Computed values

Compound  Space group  System  Method  Remark  Result  experimental value
ordered PtSe<sub>1.4</sub>Te<sub>0.6</sub>  Cm  Te<sub>Se</sub><sup>0</sup> (site 3 of 7), 45-atom cell  r²SCAN+D3(BJ)  -  near-Fermi-level density of states (DOS, window half-width ≈ 0.4 eV) 0.299 states/eV per atom  -
CdZr<sub>2</sub>Mg<sub>2</sub>  I4/mmm  -  DFT (PBEsol)  -  volume per atom 21.3 Å^3/atom  -
La<sub>2</sub>OSe<sub>2</sub>  Cmc2<sub>1</sub>  (110) face, 12.0 Å film  optPBE-vdW  -  E<sub>vac</sub> − E<sub>CBM</sub> 3.64 eV  -
SnVNb<sub>14</sub>  P4/mmm  -  r²SCAN+SOC  -  near-Fermi-level density of states (DOS, window half-width ≈ 0.4 eV) 1.109 states/eV per atom  -
Co<sub>5</sub>NbSc<sub>4</sub>  P4/mmm  (110) face, 8.7 Å film  DFT (PBEsol)  -  WF 3.94 eV  -
Ni<sub>3</sub>Ti<sub>5</sub>  P4/mmm  -  DFT (PBEsol)  -  enthalpy of formation -0.32 eV per atom  -
ordered Sn<sub>0.375</sub>Si<sub>0.125</sub>Ge<sub>0.5</sub>  Cm  V<sub>Ge</sub><sup>0</sup> (site 1 of 8), 48-atom cell  DFT (PBEsol)  doubtful: a label or description may not fit the structure that was computed  near-Fermi-level density of states (DOS, window half-width ≈ 0.4 eV) 0.199 states/eV per atom  -
SnCuNb  Pnma  (010) face, 7.8 Å film  WC  -  near-Fermi-level density of states (DOS, window half-width ≈ 0.2 eV) 0.569 states/eV per atom  -
Cr2FeGaN  P4/mmm  neutral Ga-on-Cr antisite, 30-atom cell  HSEsol  -  net spin magnetisation per cell 50.12 μB; largest atomic spin magnetic moment 2.864 μB  -
La2YCu3O6  C2/m  (110) surface, 10.8 Å film  SevenNet-0 (machine-learned potential)  -  surface energy γ 0.62 J/m²  -
Bi<sub>2</sub>OS<sub>2</sub>  C2/m  nanosheet, 1 layer  HISS+SOC  -  E<sub>vac</sub> − E<sub>CBM</sub> 3.69 eV  -
vanadium trichloride (VCl<sub>3</sub>)  P-31m  Cu<sub>i</sub><sup>0</sup>, 24-atom cell  HSE06+D3(BJ)  doubtful  calculated maximum gap around the Fermi energy 1.611 eV  VCl3 (R-3): band gap = 2.08 eV (film, 1 layer, 4.3 K, scanning tunnelling spectroscopy)
MgYAuCu  F-43m  (110) surface, 7.1 Å film  HSE06 hybrid DFT  doubtful: it includes the strain energy of another functional's geometry  surface energy γ 1.02 J/m²  -
AlB2-type titanium diboride  -  Pt<sub>Ti</sub>, 1 in 8  optB88-vdW  doubtful: it includes the strain energy of another functional's geometry  substitutional energy 5.32 eV  -
TiMnCu4Ga2  P4/mmm  Ta substituting for Ti, 1 in 4  DFT (PBEsol)  -  substitutional energy 1.11 eV  -
InNiSc<sub>2</sub>  P4/mmm  -  DFT-LDA  -  near-Fermi-level density of states (DOS, window half-width ≈ 0.2 eV) 0.699 states/eV per atom; mean magnitude of the group velocity on the Fermi surface 3.894 10⁵ m/s  -
WV<sub>4</sub>  R-3m  (0001) face, 13.0 Å film  r2SCAN meta-GGA  -  WF 3.88 eV  -
HgAsP  P3m1  -  HSE06+D3(BJ)  -  calculated maximum gap around the Fermi energy 0.792 eV; calculated occupied-unoccupied gap 0.792 eV  -
ThBrCl  P2<sub>1</sub>/m  I<sub>Br</sub>, 1 in 8  rMS-RPBEl  doubtful: it includes the strain energy of another functional's geometry  substitutional energy 0.57 eV  -
ScLaO<sub>4</sub>  Cm  -  HSE06+BSE  -  optical reflectivity at a wavelength of 589 nm 13.45 %; refractive index at a wavelength of 589 nm 2.158  -
AlGa<sub>2</sub>P<sub>3</sub>  P3m1  -  DFT (PBEsol)  -  lattice parameter a 3.853 angstrom; length of lattice vector c 18.87 angstrom  -
Au8ZnAl2  P-1  (001) surface, 13.2 Å film  r2SCAN meta-GGA  -  WF 4.85 eV  -
CuAuLu<sub>2</sub>  Pmc2<sub>1</sub>  -  DFT (PBEsol)  -  volume per atom 20.7 Å^3/atom  -
ScSH  P-6m2  (11-20) face, 5.2 Å film  DFT-LDA  -  E<sub>vac</sub> − E<sub>CBM</sub> 4.11 eV  -
ordered In<sub>0.5</sub>Ga<sub>0.5</sub>P<sub>0.25</sub>Sb<sub>0.75</sub>  P3m1  (11-20) face, 6.5 Å film  HSE06 hybrid DFT  -  E<sub>vac</sub> − E<sub>CBM</sub> 4.17 eV  -
TiRbSe<sub>2</sub>  -  (001)-oriented film, about 8 Å thick (on the ordered crystal's own axes), with Te for the outermost Se  r2SCAN meta-GGA  -  total magnetic moment per atom 0.25 Bohr magnetons per atom  -
Zn<sub>3</sub>PdY<sub>3</sub>Ge<sub>2</sub>  P-62m  -  PET-OMat-S (machine-learned potential)  -  second-order elastic constant C<sub>44</sub> 62.46 GPa; ν<sub>VRH</sub> 0.271; longitudinal wave speed c<sub>L</sub> in a polycrystal 4.534 km/s; shear sound speed (polycrystalline) 2.541 km/s; θ<sub>D</sub> from elastic constants 310.5 K  -
ordered Ta<sub>0.5</sub>Nb<sub>0.5</sub>Mo  Cmm2  (010) face, 4.6 Å film  DFT (PBEsol)  -  surface energy γ 2.80 J/m²  -
RuRhNi2  I-4m2  (100) surface, 3.6 Å film  DFT (PBEsol)  -  calculated band gap E<sub>g</sub> 0.00 eV  -
Ir<sub>2</sub>HfSc  I4/mmm  -  DFT (PBEsol)  -  bulk modulus B<sub>0</sub> 203 GPa  -
ordered Hf<sub>0.5</sub>Zr<sub>0.5</sub>NbSi  I4mm  (100) face, 7.6 Å film  r2SCAN meta-GGA  -  near-Fermi-level density of states (DOS, window half-width ≈ 0.2 eV) 1.072 states/eV per atom  -
RbTlI2  R-3m  -  HSE06 hybrid DFT  -  calculated band gap E<sub>g</sub> 3.90 eV  -